Compound, Symmetry, Case, Functional, Remark, Result, observed
YVSe4, #88, -, DFT (PBEsol), -, energy of formation -0.91 eV/atom, -
Zr4CN, #65, -1% biaxial strain in the (010) plane, HSE06 hybrid DFT, -, calculated band gap 0.00 eV, -
Ru2IrNi2Al5, P4mm, -, r2SCAN meta-GGA, -, density of states within about 0.2 eV of the Fermi level 0.385 states/eV per atom, -
CsI2, #12, "+2% biaxial strain in the (100) plane, other dimensions held", DFT (PBEsol), without LO-TO splitting, top optical phonon 156 cm-1, -
stannic sulfide, #227, -3.6% uniaxial strain along [001], CHGNet 0.3.0 (machine-learned potential), without LO-TO splitting, top optical phonon 297 cm-1, "unstrained SnS2 (P-3m1): highest zone-centre phonon 339 cm⁻¹ (single crystal, room-temperature far-infrared reflectivity)"
AgNa2BiBr6, #146, -, PET-MAD-S 1.6 (machine-learned potential), -, energy of formation -1.26 eV/atom, -
CaAl2GaSi, I4mm, on the lattice of BaAl2GaSi, r2SCAN meta-GGA, without LO-TO splitting, top optical phonon 289 cm-1, -
Li2Si, #166, -, r2SCAN meta-GGA, -, lattice constant a 4.345 Å; lattice constant c 18.49 Å; density 1.383 g/cm³; mean distance to the nearest neighbour 2.512 Å, Li2Si (C2/m): density 1.364 g/cm³
CsLiHfBr4Cl2, #5, -, rev-vdW-DF2, -, energy of formation -1.93 eV/atom, -
NaIn2I3, #71, -3% biaxial strain in the (010) plane, DFT-LDA, -, static permittivity 16.7, -
strontium monosulfide, #160, -, DFT (PBEsol), -, lowest optical phonon at the zone centre (negative if imaginary) 94.59 cm⁻¹; mean lattice thermal conductivity at 300 K 5.650 W/(m K); lattice thermal conductivity across the c axis at 300 K 5.824 W/(m K); lattice thermal conductivity along the c axis at 300 K 5.300 W/(m K); mean lattice thermal conductivity at 300 K with a single isotope of each element 5.681 W/(m K), -
Cu2MgGeSSe3, #8, at 2 GPa, r2SCAN0, -, volume 21.1 Å³/atom, -